First-principles data

According to hybrid DFT (HSE06), LiAlS2 (space group I-42d) has a calculated E_g of 4.60 eV. According to hybrid DFT (HSE06), Li₂GeCl₄ (space group I4/mmm, No. 139) (constrained to the Li₂GeBr₄ lattice) has a calculated E_g of 2.60 eV. According to hybrid DFT (HSE06), Zn₂GeAs₃ (space group Cm, No. 8) (constrained to the Zn₂SnAs₃ lattice) has a calculated E_g of 0.00 eV. At the GW (G0W0 from r2SCAN) level, In₂Ge₂O₅ (space group P3̄m1, No. 164) shows a calculated E_g of 0.73 eV. At the hybrid DFT (HSE06) level, ScAgCu₂F₈ (space group I4̄, No. 82) (biaxially strained by +1.2% in the (001) plane) shows a calculated E_g of 3.02 eV. According to r2SCAN+rVV10, LaCu2Ga2 (space group P4/nmm) (on the lattice of LaRh2Ga2) has a calculated E_g of 0.00 eV. At the hybrid DFT (HSE06) level, Ba6SiGeO2 (space group I-42m) (-3% uniaxial strain along [110]) shows a calculated E_g of 0.23 eV. At the DD-RSH-CAM level, nitrogen (space group R3̄c, No. 167) (+2.4% shear deformation between [11̄00] and [112̄0]) shows a calculated E_g of 14.93 eV. Measurements on N2 (Pa-3) find an optical gap of 8.5 eV (film, 6 K, VUV absorption). At the hybrid DFT (HSE06) level, Lu₂ZnPtO₆ (space group C2/m, No. 12) shows a calculated E_g of 3.57 eV. At the DFT-PBEsol level, Y2ScAlN4 (space group Pmm2) shows a calculated E_g of 0.24 eV. According to hybrid DFT (HSE06), Ba₂NbO₄ (space group I4/mmm, No. 139) has a calculated E_g of 0.00 eV. At the vdW-DF3-opt1 level, rhombohedral LaNiO₃ (biaxially strained by +3% in the (0001) plane) shows a calculated E_g of 0.00 eV. When unstrained LaNiO3 (R-3c) is measured, the band gap is 0 eV (a metal, no gap). At the optB88-vdW level, TaMo2N3 (space group R32) shows a calculated E_g of 0.00 eV. At the vdW-DF-C09 level, Ca2Al3GaSe8 (space group Pm) shows a calculated E_g of 2.67 eV. At the hybrid DFT (HSE06) level, Ir3SiO8 (space group Immm) (on the lattice of Ir3RuO8) shows a calculated E_g of 0.00 eV. According to vdW-DF-C09, BaCaHf₂O₆ (space group Amm2, No. 38) has a calculated E_g of 3.62 eV.